How well do first-principles methods describe trigonal Te?

Young's modulus
- calculated, DFT (PBEsol): 58.08 GPa
- calculated, r2SCAN meta-GGA: 27.64 GPa
- calculated, DFT-LDA: 62.09 GPa
- calculated, PBEsol+D4: 68.69 GPa
- calculated, PBE+SOC: 33.72 GPa
- calculated, PET-MAD-S 1.6 (machine-learned potential): 20.96 GPa
- calculated, r2SCAN+D3(BJ)-ATM: 35.74 GPa
- calculated, PBE+D3(BJ): 58.81 GPa
- calculated, DFT (PBE): 35.83 GPa
- calculated, PET-MAD-S 1.6+D3(BJ) (machine-learned potential): 24.61 GPa
- calculated, PBE+D4: 60.65 GPa
- calculated, PBE+D3: 51.01 GPa
- calculated, optB88-vdW: 42.29 GPa
- calculated, r2SCAN+rVV10: 39 GPa
- measured: 41 GPa

Electron mass
- calculated, r2SCAN+rVV10: 0.087 m_e
- calculated, DFT (PBE): 0.073 m_e
- calculated, r2SCAN meta-GGA: 0.096 m_e
- calculated, r2SCAN+D3(BJ)-ATM: 0.074 m_e
- measured: 0.08 m_e

C44
- calculated, PET-OMat-S+D3(BJ) (machine-learned potential): 36.41 GPa
- calculated, MS2: 37.97 GPa
- calculated, DFT (PBEsol): 45.66 GPa
- calculated, DFT (PBE): 29.55 GPa
- calculated, r2SCAN meta-GGA: 24.13 GPa
- calculated, r2SCAN+rVV10: 32.53 GPa
- calculated, r2SCAN+D3(BJ)-ATM: 30.19 GPa
- calculated, PBEsol+D4: 54.73 GPa
- calculated, PBE+D3(BJ): 47.22 GPa
- calculated, SevenNet-l3i5 (machine-learned potential): 14.54 GPa
- calculated, DFT-LDA: 49.14 GPa
- calculated, AM05: 44.83 GPa
- calculated, r2SCAN+D3(BJ): 31.58 GPa
- calculated, PET-MAD-S 1.6 (machine-learned potential): 22.63 GPa
- measured: 30.94 GPa (single crystal)
- measured: 31 GPa

Electronic dielectric constant
- calculated, HSE06 hybrid DFT: 26
- calculated, r2SCAN+rVV10 and r2SCAN: 32.78
- calculated, r2SCAN+rVV10 shifted to the HSE06 gap: 28.9
- calculated, r2SCAN meta-GGA: 32.8
- calculated, r2SCAN and r2SCAN+rVV10: 32.8
- measured: 38 (along c, 298 K)
- measured: 23 (in the basal plane, handbook value)
- measured: 36 (along c, handbook value)
- measured: 39 (trigonal, along c)

Cohesive energy
- calculated, DFT (PBE): 2.42 eV/atom
- calculated, AFQMC on cohesion (with the RPA's size correction): 2.359 eV/atom
- calculated, r2SCAN+rVV10: 2.51 eV/atom
- calculated, r2SCAN meta-GGA: 2.27 eV/atom
- measured: 196.73 kJ/mol, or 2.039 eV per atom (atomisation enthalpy at 298 K)

Shear modulus
- calculated, r2SCAN+D3(BJ): 15.47 GPa
- calculated, PBE+SOC: 13.85 GPa
- calculated, RPBE+D3: 16.51 GPa
- calculated, DFT (PBE): 14.75 GPa
- calculated, r2SCAN meta-GGA: 11.36 GPa
- calculated, PET-MAD-S 1.6+D3(BJ) (machine-learned potential): 9.38 GPa
- calculated, PET-MAD-S 1.6 (machine-learned potential): 8.05 GPa
- calculated, PBE+D4: 24.52 GPa
- calculated, r2SCAN+rVV10: 16 GPa
- calculated, optB88-vdW: 17.01 GPa
- calculated, PBEsol+D4: 27.74 GPa
- calculated, MS2: 19.3 GPa
- calculated, DFT-LDA: 25.05 GPa
- calculated, DFT (PBEsol): 23.51 GPa
- measured: 16.7 GPa (A8)
- measured: 15.7 GPa (A8)

Lattice constant a
- calculated, DFT-LDA: 4.278 Å
- calculated, PBE+D3: 4.312 Å
- calculated, PBE0: 4.736 Å
- calculated, r2SCAN meta-GGA: 4.606 Å
- calculated, r2SCAN+rVV10: 4.466 Å
- calculated, DFT (PBE): 4.51 Å
- calculated, r2SCAN+D3(BJ): 4.47 Å
- calculated, HSEsol: 4.451 Å
- calculated, r2SCANh: 4.712 Å
- calculated, OFR2: 4.396 Å
- calculated, HSE06 hybrid DFT: 4.616 Å
- calculated, DFT (PBEsol): 4.314 Å
- calculated, MS2: 4.354 Å
- calculated, r2SCAN-L: 4.657 Å
- measured: 4.457 Å (selenium type, hexagonal)
- measured: 4.457 Å (diffraction)
- measured: 4.457 Å (hexagonal)
- measured: 4.456 Å (hexagonal A8, 293 K)

Poisson's ratio
- calculated, r2SCAN+rVV10: 0.224
- calculated, RPBE+D3: 0.204
- calculated, PBE+D4: 0.237
- calculated, optB88-vdW: 0.243
- calculated, PBE+D3(BJ): 0.231
- calculated, DFT (PBEsol): 0.235
- calculated, r2SCAN+D3(BJ): 0.216
- calculated, r2SCAN meta-GGA: 0.217
- calculated, PET-MAD-S 1.6 (machine-learned potential): 0.303
- calculated, SevenNet-l3i5 (machine-learned potential): 0.387
- calculated, DFT (PBE): 0.213
- calculated, DFT-LDA: 0.24
- calculated, PBE+D3: 0.226
- calculated, PET-MAD-S 1.6+D3(BJ) (machine-learned potential): 0.31
- measured: 0.33 (hexagonal)

Pressure slope of the gap
- calculated, r2SCAN+rVV10: -153 meV/GPa
- measured: -201 meV/GPa (direct, from exponential fit to pressure dependence, photoconductivity)
- measured: -203.4 meV/GPa (direct, from exponential fit to pressure dependence, optical transmission)
- measured: -190 meV/GPa
- measured: -200 meV/GPa (direct, from exponential fit to pressure dependence, laser emission)

Lattice thermal conductivity at 300 K
- calculated, Boltzmann equation in r2SCAN+rVV10: 1.62 W/(m K)
- calculated, r2SCAN+rVV10: 1.6 W/(m K)
- measured: 2.35 W/(m K) (thermal conductivity, 300 K)
- measured: 0.03 W/(cm K), or 3 W/(m K) (thermal conductivity, hexagonal, 300 K)
- measured: 2 W/(m K) (thermal conductivity, 298 K, approximate value)
- measured: 2.3 W/(m K) (thermal conductivity, trigonal, 298 K)